DFT results

Compound  Symmetry  System  Functional  Remark  Result  experiment
(10-10) hexagonal Al3Ge2Mg3Zn surface  P-62m  film thickness 17.5 Å  LDA  -  vacuum work function 3.7 eV  -
Al5InGa2P2As6  Cm  -  PBEsol  -  mean atomic volume 23 Å³ per atom  -
(11-20) rhombohedral N2Y3 surface  R-3m  film thickness 3.5 Å  r2SCAN  -  vacuum work function 3.0 eV  -
(100) orthorhombic N2TiV2W surface  Imm2  film thickness 7.9 Å  SCAN+rVV10  -  D(E) averaged from about 0.2 eV below to about 0.2 eV above EF 0.674 states/eV per atom  -
cubic magnesium orthogermanate  Fd-3m  -  rigid-ion Morse (force field)  -  K0 170 GPa  bulk modulus = 179 GPa (spinel, single crystal, 298 K, adiabatic)
TiO2-II  Pbcn  Zr substituting for Ti, 1 in 16  HSE06  -  calculated width of the largest electronic gap close to EF 4.266 eV; calculated highest occupied to lowest unoccupied eigenvalue gap 4.266 eV  TiO2 (Pbcn): optical gap = 3.18 eV (nanostructure, roughly, taken as an indirect gap, at an unstated temperature, by EELS and diffuse reflectance, on a nanocrystalline powder)
BaCuSi  P4/nmm  (100) surface, 8.3 Å film  PBEsol  doubtful  D(E) averaged from about 0.2 eV below to about 0.2 eV above EF 0.413 states/eV per atom  -
monoclinic Ag6CsRbSe4  Cm  -  r2SCAN  -  mean atomic volume 26 Å³ per atom  -